Pt1 S6 Sn2 (C2/m), isolated sheet, 2 layers; HSE12; electron affinity 4.45 eV
Al3 Pt1 (Pnma), (100) slab, 3.4 Å film; LDA; work function 4.73 eV
O2 Pb1 (Pnma), Pb-site Cu, 1 in 8; r2SCAN; density of states within about 0.4 eV of the Fermi level 0.278 states/eV per atom; spin polarisation near the Fermi level 4.64 %; net spin moment of the cell 1.01 μB; largest spin moment on one atom 0.455 μB
C14 Laves phase ScTc2 (P63/mmc), neutral Tc vacancy (6-fold site), 36-atom cell; PBEsol; density of states within about 0.4 eV of the Fermi level 0.947 states/eV per atom
Ir1 La3 O7 (Cmcm), Ir-site Ru, 1 in 4; HSE06; net spin moment of the cell 9 μB; largest spin moment on one atom 1.835 μB
In2 Sb1 Se1 (P4/mmm); PBEsol; density of states within about 0.2 eV of the Fermi level 0.326 states/eV per atom; mean Fermi velocity 9.592 10⁵ m/s
Co1 Ni1 Si3 Ta1 (R3m), (11-20) slab, 9.6 Å film; LDA (remark: doubtful: it includes the strain energy of another functional's geometry); surface energy 2.25 J/m2
Al1 Mg3 Sc4 (P4/mmm); r2SCAN; energy of formation -0.17 eV/atom
Fe3 Mn1 N4 (I-42m), neutral antisite Mn on the Fe sublattice (site 2 of 2), 32-atom cell; r2SCAN (remark: doubtful); density of states within about 0.4 eV of the Fermi level 0.564 states/eV per atom; spin polarisation near the Fermi level -10.62 %; net spin moment of the cell 9.457 μB; largest spin moment on one atom 2.274 μB
Mo2GaC MAX phase; AM05; density of states within about 0.4 eV of the Fermi level 0.592 states/eV per atom
S1 Se3 Sn1 Zn2 (Cm); PET-MAD-S 1.6 (machine-learned potential); volume 24.8 Å³/atom
Bi4 Ca1 Y3 (P2/c); optB88-vdW (remark: doubtful: it includes the strain energy of another functional's geometry); energy of formation -0.92 eV/atom
3R-LiTiS2 (R-3m); r2SCAN; lattice constant a 3.464 Å; lattice constant c 18.39 Å; vs expt.: a = 3.53, c = 18.075 Å (3-layer polytype, powder)
Ag1 Ga1 S4 Zn2 (I-42m), (100) slab, 13.7 Å film; HSE06; electron affinity 4.51 eV
Bi1 Cu1 Sr1 (P6_3/mmc), (11-20) slab, 4.6 Å film; r2SCAN; ionization energy 3.90 eV
Pd4 Rh1 Sc5 (P4/mmm), (110) slab, 9.2 Å film; HISS; work function 3.70 eV